Calculated properties

Sc2Ge3 (#71), (010) slab | DFT (r2SCAN) | surface energy σ 0.89 J m⁻²
ThCu2P2 (#164), bands: hse06, direction: fastest, kelvin: 300, field: 100, length: 50, screening: 0.04 | ensemble Monte Carlo (on r2SCAN's valleys corrected by HSE06, with an input set by hand) (remark: with an input chosen by hand) | electron drift mobility in the field direction from Monte Carlo simulation 740 cm²/(V s)
CuAu-type copper indium disulfide | DFT (r2SCAN) | direction-averaged CLTE at 300 K (full QHA with r2SCAN) 9.4 10⁻⁶/K | fraction of the positive contribution to thermal expansion canceled by modes with negative Grüneisen parameters at 300 K (r2SCAN) 10 %
Ag2ZnIn2S5 (#20) | DFT (r2SCAN) | crystallographic density Dx 4.74 g/cm³ | energy relative to competing phases 14 meV/atom | cohesive energy 3.32 eV per atom
Ti4ZnIn3 (#123), start: PBEsol | G0W0 from PBEsol | G0W0/PBEsol hot-electron lifetime at 2 eV 2.5 fs | hot-electron inelastic scattering length at 2 eV by G0W0 starting from PBEsol 0.7 nm | G0W0/PBEsol hot-hole lifetime at 2 eV 3.4 fs | inelastic mean free path λh for holes at 2 eV from one-shot GW with a PBEsol starting point 1.5 nm | hot-electron inelastic scattering length at 5 eV by G0W0 starting from PBEsol 0.6 nm
MnPt3 (#139) | DFT (r2SCAN) | shear elastic modulus 75 GPa | E 202 GPa
Cu2AlBS4 (#82) | DFT (r2SCAN) | crystallographic density Dx 3.77 g/cm³ | energy relative to competing phases 12 meV/atom | cohesive energy 4.37 eV per atom
SrMg3SnN4 (#8) | r2SCANh | high-frequency dielectric constant ε∞ 5.32 | lowest Γ-point optical vibrational wavenumber 66 1/cm | highest Γ-point phonon frequency including LO–TO splitting 749 1/cm
Sr4LaO(BO3)3 (#8) | DFT (r2SCAN) | V/N 14.6 A^3/atom
Li2BaSnTe4 (I-42m) | DFT (LDA) | shear elastic modulus 14 GPa | E 37 GPa
Cs2SiSe4 (C2/m) | r2SCAN+rVV10 | crystallographic density Dx 4.14 g/cm³ | energy relative to competing phases -26 meV/atom | cohesive energy 3.50 eV per atom
Zr3O (#182) | DFT (r2SCAN) | V/N 18.0 A^3/atom; vs expt.: Zr3O (R-3c): volume = 17.83 Å³/atom (diffraction)
D019 Co3Pt | G0W0 from PBEsol | G0W0/PBEsol hot-electron lifetime at 2 eV 2.9 fs | hot-electron inelastic scattering length at 2 eV by G0W0 starting from PBEsol 2.7 nm | hot-electron inelastic scattering length at 5 eV by G0W0 starting from PBEsol 1.3 nm | G0W0/PBEsol hot-hole lifetime at 2 eV 2.6 fs | inelastic mean free path λh for holes at 2 eV from one-shot GW with a PBEsol starting point 0.5 nm | IMFP of majority-spin electrons relative to minority-spin electrons at 2 eV (single-shot GW, PBEsol orbitals) 8.8
Co3PtTe8 (#12), (20-1) slab, nonmagnetic calculation | r2SCAN+rVV10 | surface energy σ 0.33 J m⁻²
KInTe2 (#140) | r2SCAN+rVV10 | aa component of the lattice thermal conductivity tensor at 300 K (BTE with r2SCAN force constants) 1.10 W/m·K | κL along b at 300 K (r2SCAN, phonon BTE) 1.10 W/m·K | κL along c at 300 K (r2SCAN-BTE) 3.10 W/m·K | r2SCAN BTE mean free path Λ50 at 50% thermal conductivity accumulation at 300 K 22.5 nm | isotopically pure average lattice thermal conductivity at 300 K (r2SCAN, BTE) 1.78 W/m·K | four-phonon contribution to the total scattering rate of heat-carrying phonons at 300 K (BTE, r2SCAN) 13.0 %
CoBe2 (Cmcm) | r2SCAN, from the Fermi surface | directionally averaged Drude plasma energy 4.89 eV
Ca2RhPtP2 (#26) | the bands' velocities (r2SCAN, with PBEsol's spin-orbit correction) | plasma frequency (r2SCAN, with any SOC correction) 2.54 eV
MgBeSi2As4 (I-4) | r2SCANh | V/N 21.0 A^3/atom
lithium aluminum ditelluride (LiAlTe2) (#122), temperature: 300, mass of: Li, mass: 107.9 | Boltzmann equation in r2SCAN, with Li's mass set to 107.9 | average lattice thermal conductivity at 300 K (BTE, r2SCAN) with the atomic mass of one element changed 2.78 W/m·K | maximum directional κL at 300 K from the r2SCAN phonon Boltzmann transport equation with one element's mass modified 3.02 W/m·K | lattice thermal conductivity along the least conductive direction at 300 K (BTE, r2SCAN, one element's atomic mass modified) 2.66 W/m·K | κL,max/κL,min at 300 K (r²SCAN, BTE, mass of one element modified) 1.14 | r2SCAN BTE isotope-pure κph at T = 300 K, averaged over directions, with one element assigned a different mass 2.83 W/m·K | mean phonon Γ/ω at 300 K (r2SCAN BTE, atomic mass of one species altered) 1.56 %
Ba2CdAsP (#36), gap: own, wavelength: 589, thickness: 500 | r2SCAN with independent particles and HSEsol's gap | polarization anisotropy of the absorption onset 0.17 eV | absorption coefficient at 589 nm 8.92 per μm | theoretical maximum solar cell efficiency for a film 500 nm thick 25.0 % | electronic contribution to the relative permittivity at the independent-particle level 9.22
SrSiTeO6 (P312), (10-11) surface | DFT (r2SCAN) (remark: may be polar) | surface energy σ 1.09 J m⁻²
Al2TeSe2 (#109), (110) slab | r2SCAN+rVV10 (remark: perhaps lowered by a distortion) | surface energy σ 0.76 J m⁻²
YMoO3 (Pnma) | r2SCAN+U with independent particles and r2SCAN+U's gap | Abbe number 20.5 | polarization anisotropy of the absorption onset 0.09 eV | electronic contribution to the relative permittivity at the independent-particle level 4.97 | absorption coefficient at 589 nm 0.00 per μm | theoretical maximum solar cell efficiency for a film 100 nm thick 1.0 %
AuSn5Se4 (#139) | r2SCAN+rVV10 | K0 58 GPa